crystal  symmetry  theory  remark  result  experiment
ceria (CeO2)  Fm-3m  revTPSS  -  cell parameter a 5.438 Å  a = 5.41 Å (fluorite, X-ray diffraction)
delafossite copper aluminum dioxide  R-3m, No. 166  r²SCAN  of the electrons alone, at long wavelengths  index of refraction (n) 2.29; n_max − n_min 0.358  -
α-yttrium  -  revPBE  -  magnetization M 0.00 μB/atom  -
rhombohedral lanthanum aluminium oxide  R-3c, No. 167  vdW-DF3-opt2  -  cell parameter a 5.373 Å; lattice constant c 13.105 Å  a = 3.792 Å (pseudocubic perovskite, single crystal, pseudocubic cell)
L21 Ru2MnSi  -  PBE  -  site-resolved spin magnetic moment of Mn 2.94 μB  -
triclinic tetratitanium heptaoxide (Ti4O7)  P-1, No. 2  r2SCAN+rVV10  -  atomization energy per atom 6.92 eV atom⁻¹  cohesive energy 6.5843 eV per atom (triclinic, 0 K)
tetragonal ScAg2  I4/mmm, No. 139  vdW-DF-cx  -  average volume per atom 18.1 Å³/atom  -
LiH  Fm-3m  r2SCAN+D4  -  G (polycrystalline average) 45.4 GPa; isotropic Young's modulus 96.2 GPa; Poisson's ratio of a randomly oriented polycrystal 0.0591; c11 85.1 GPa; c12 12.0 GPa; c13 12.0 GPa  shear modulus 36 GPa (isotropic average of measured elastic constants), Young's modulus 76 GPa (polycrystal, 298 K, 7Li isotope, ultrasound), Poisson's ratio 0.106 (isotropic average of measured elastic constants), C11 66.8 GPa (single crystal, 298 K, 7Li isotope, adiabatic), C12 14.9 GPa (298 K, adiabatic, 7Li isotope)
muriate of potash (KCl)  -  HSE06  -  average volume per atom 31.9 Å³/atom  volume 31.15 Å³/atom (diffraction)
Ba3NiSb2O9  P63mc  HSE06+D3  -  cell parameter a 5.736 Å; lattice constant c 14.171 Å  a = 5.837, c = 14.392 Å (diffraction)
hexagonal lanthanum tribromide  -  r²SCAN  -  average volume per atom 31.8 Å³/atom  volume 30.98 Å³/atom (diffraction)
orthorhombic manganous sulfate (MnSO4)  Cmcm, No. 63  BEEF-vdW  -  cell parameter a 5.364 Å; b 8.194 Å; lattice constant c 6.951 Å  a = 5.267, b = 8.046, c = 6.848 Å (diffraction, on the paper's own axes)